DFT results

| formula | space group | system | theory | result | experiment |
|---|---|---|---|---|---|
| AuCu3-type LaPd<sub>3</sub> | - | -2.4% biaxial strain in the (001) plane | DFT-PBEsol | density 10.88 g/cm^3; mean NN distance 2.865 Å; shortest Pd nearest-neighbour distance 2.865 Å; maximum distance from Pd to its first-shell neighbors 2.939 Å; (001) out-of-plane strain 2.643 % | - |
| PtAu | P4/mmm, No. 123 | - | DFT-PBEsol | density 20.41 g/cm^3; mean NN distance 2.803 Å; average nearest-neighbor distance around Pt (CN = 12) 2.825 Å; average nearest-neighbor distance around Au (CN = 12) 2.825 Å | - |
| AlTiC2 | R-3m | - | DFT-PBEsol | density 4.192 g/cm^3; mean NN distance 2.136 Å; unit-cell edge length a 3.056 Å; lattice constant c 14.53 Å; mean bond length between the Ti site and its 6 nearest neighbours 2.132 Å | - |
| Na<sub>2</sub>LiF<sub>3</sub> | Immm, No. 71 | - | DFT-PBEsol | density 2.763 g/cm^3; mean NN distance 2.157 Å; unit-cell edge length a 3.106 Å; unit cell dimension b 4.510 Å; lattice constant c 9.431 Å; average nearest-neighbor distance around Li (CN = 6) 2.152 Å | - |
| TiNbMoC<sub>2</sub> | R3m, No. 160 | - | DFT-PBEsol | density 7.274 g/cm^3; mean NN distance 2.117 Å; unit-cell edge length a 3.086 Å; lattice constant c 21.65 Å; mean bond length between the Ti site and its 3 nearest neighbours 2.106 Å | - |
| CdHgSeTe | P3m1, No. 156 | - | DFT-PBEsol | density 6.837 g/cm^3; mean NN distance 2.690 Å; unit-cell edge length a 4.466 Å; lattice constant c 7.305 Å; mean bond length between the Hg site and its 4 nearest neighbours 2.732 Å | - |
| L12 CuPd<sub>3</sub> | - | - | DFT-PBEsol | density 11.51 g/cm^3; mean NN distance 2.693 Å; unit-cell edge length a 3.809 Å; average nearest-neighbor distance around Pd (CN = 12) 2.693 Å; average nearest-neighbor distance around Cu (CN = 12) 2.693 Å | - |
| MoPt | Pmma | - | DFT-PBEsol | density 16.24 g/cm^3; mean NN distance 2.718 Å; unit-cell edge length a 4.456 Å; unit cell dimension b 2.718 Å; lattice constant c 4.913 Å; mean bond length between the Pt site and its 12 nearest neighbours 2.762 Å | a = 4.475, b = 2.729, c = 4.914 Å (on the paper's own axes); MoPt (phase not stated): density = 15.7 g/cm³ (approximate) |
| wurtzite InP | P63mc | - | DFT-PBEsol | density 4.762 g/cm^3; mean NN distance 2.544 Å; unit-cell edge length a 4.151 Å; lattice constant c 6.814 Å; mean bond length between the In site and its 4 nearest neighbours 2.546 Å | InP (P63mc): a = 4.142, c = 6.801 Å (nanostructure, X-ray diffraction); InP (sphalerite, F-43m): density = 4.83 g/cm³ |
| D022 NbAl3 | I4/mmm | - | DFT-PBEsol | density 4.609 g/cm^3; mean NN distance 2.704 Å; unit-cell edge length a 3.823 Å; lattice constant c 8.569 Å; mean bond length between the Nb site and its 12 nearest neighbours 2.815 Å | a = 3.844, c = 8.605 Å (D022); NbAl3 (tetragonal, I4/mmm): density = 4.46 g/cm³ (theoretical density) |
| lead chloride | Fm-3m, No. 225 | - | DFT-PBEsol | density 5.575 g/cm^3; mean NN distance 2.996 Å; unit-cell edge length a 6.920 Å; mean bond length between the Pb site and its 8 nearest neighbours 2.996 Å | PbCl2 (cotunnite, Pnma): density = 5.8 g/cm³ |
| TiTaNb<sub>2</sub> | P4mm, No. 99 | - | DFT-PBEsol | density 9.980 g/cm^3; mean NN distance 2.811 Å; unit-cell edge length a 3.257 Å; lattice constant c 6.503 Å; average Nb-site bond length (first coordination sphere) 2.932 Å | - |
| Ta<sub>2</sub>MoN<sub>3</sub> | P-6m2, No. 187 | - | DFT (r2SCAN) | density 13.10 g/cm^3; mean NN distance 2.207 Å; unit-cell edge length a 2.924 Å; lattice constant c 8.560 Å; mean bond length between the Mo site and its 6 nearest neighbours 2.203 Å | - |
| B2 RuTi | Pm-3m | - | DFT-PBEsol | density 8.764 g/cm^3; mean NN distance 2.637 Å; unit-cell edge length a 3.045 Å; mean bond length between the Ti site and its 8 nearest neighbours 2.637 Å | a = 3.07 Å (diffraction) |
| L12 AuCu3 | Pm-3m | - | DFT-PBEsol | density 12.62 g/cm^3; mean NN distance 2.622 Å; unit-cell edge length a 3.708 Å; mean bond length between the Au site and its 12 nearest neighbours 2.622 Å | a = 3.754 Å (ordered, chemically ordered, synchrotron powder XRD) |
| B<sub>2</sub>AlN<sub>3</sub> | P3m1, No. 156 | - | DFT-PBEsol | density 3.401 g/cm^3; mean NN distance 1.592 Å; unit-cell edge length a 2.746 Å; lattice constant c 6.777 Å; mean bond length between the B site and its 4 nearest neighbours 1.634 Å | - |